Bi2WO6 [Aea2, no. 41], -1% isotropic strain within the (100) plane / r2SCAN / harmonic average of the effective mass of holes over crystal directions 4.389 mₑ / total energy per atom referenced to zero strain 1.191 meV per atom / avg. in-plane stress (+ = tension) -1.372 GPa
C3H3N7S3 [P-1, no. 2] / HSE06+D3(BJ) (remark: doubtful: it includes the strain energy of another functional's geometry) / enthalpy of formation 0.31 eV atom⁻¹
VSn2S5Se [P3m1, no. 156] / rev-vdW-DF2 / density of states N(E) averaged over approximately EF ± 0.2 eV 0.248 states/eV per atom / spin polarization around the Fermi energy 90.05 % / largest local magnetic moment (spin contribution) 1.173 μB
CsMg4SbAs2 [P4/mmm, no. 123], -1% isotropic strain within the (100) plane / DSH / theoretical E_gap 1.76 eV
Zr2Ti4FeAs2 [Amm2, no. 38], cell parameters taken from Hf4Zr2FeAs2 / r2SCAN / average nearest-neighbor distance 2.687 Å / avg. 1NN shell distance (Ti site) 3.081 Å
PtZn7Cd [Fmm2, no. 42] / r2SCAN / density of states N(E) averaged over approximately EF ± 0.2 eV 0.242 states/eV per atom / Voigt–Reuss–Hill shear modulus 24.08 GPa / Young's modulus (Voigt–Reuss–Hill average) 67.12 GPa / Voigt-Reuss-Hill Poisson ratio ν_VRH 0.394 / longitudinal sound velocity vl (polycrystalline) 3.787 km s⁻¹ / polycrystalline shear wave velocity 1.587 km s⁻¹
ordered Cd0.8Zn0.2S [R3m, no. 160] / Stillinger-Weber (force field) / C44 36.77 GPa / Voigt-Reuss-Hill Poisson ratio ν_VRH 0.251 / longitudinal sound velocity vl (polycrystalline) 5.102 km s⁻¹ / polycrystalline shear wave velocity 2.942 km s⁻¹ / Debye temperature derived from elastic moduli 338.6 K
Nb5Te4 [I4/m, no. 87], +0.5% isotropic strain within the (001) plane / PBEsol / cell volume per atom 21.4 Å³ per atom [lab value: unstrained Nb5Te4 (I4/m): volume 21.63 Å³/atom (diffraction)]